Calculated properties

[r2SCAN meta-GGA] Br6Cs2Ge(110) surface (Fm-3m), 15.1 Å thick film: calculated energy gap = 1.30 eV
[HSE06 hybrid DFT] CsNa2H2F (Immm), (010) surface, 11.5 Å film: calculated energy gap = 3.84 eV
[M06-HF] CdInPSe (R3m): calculated energy gap = 5.97 eV
[HSE06 hybrid DFT] Ir3Ni(100) surface (I4/mmm), 9.4 Å thick film: calculated energy gap = 0.00 eV
[HISS+SOC] Co2Ge2Zr(100) surface (I4/mmm), 3.8 Å thick film: calculated energy gap = 0.00 eV
[HSEsol] K2CuVS4 (Fddd), (100) surface, 5.3 Å film: calculated energy gap = 1.14 eV
[TPSS] PtS2 (Pbca), two-dimensional structure, 1 ML: calculated energy gap = 2.09 eV; vs observed: PtS2 (1T layered, P-3m1): band gap = 1.03 eV (few layers, film, 3.8 nm, 77 K, STS)
[HSE03] FrK2H3 (P-3m1), (11-20) surface, 8.3 Å film: calculated energy gap = 2.85 eV
[PBEsol+DMFT] V3W5 (Im-3m): calculated energy gap = 0.00 eV
[HSE12] BaCd2(110) surface (Imma), 11.0 Å thick film: calculated energy gap = 0.00 eV
[AM05] GeC7 (Cm): calculated energy gap = 1.50 eV
[HSE06 hybrid DFT] AsPdRh (P-62m): calculated energy gap = 0.00 eV
[HSE12s] NiCu6 (P-1): calculated energy gap = 0.00 eV
[HISS] ordered Hf2.5Ti0.5Rh4In (P2/m): calculated energy gap = 0.00 eV
[r2SCAN meta-GGA] Cl6LiRbTe(11-20) surface (P312), 9.9 Å thick film: calculated energy gap = 2.18 eV
[r2SCAN meta-GGA] Al2CoTi (R3m): calculated energy gap = 0.00 eV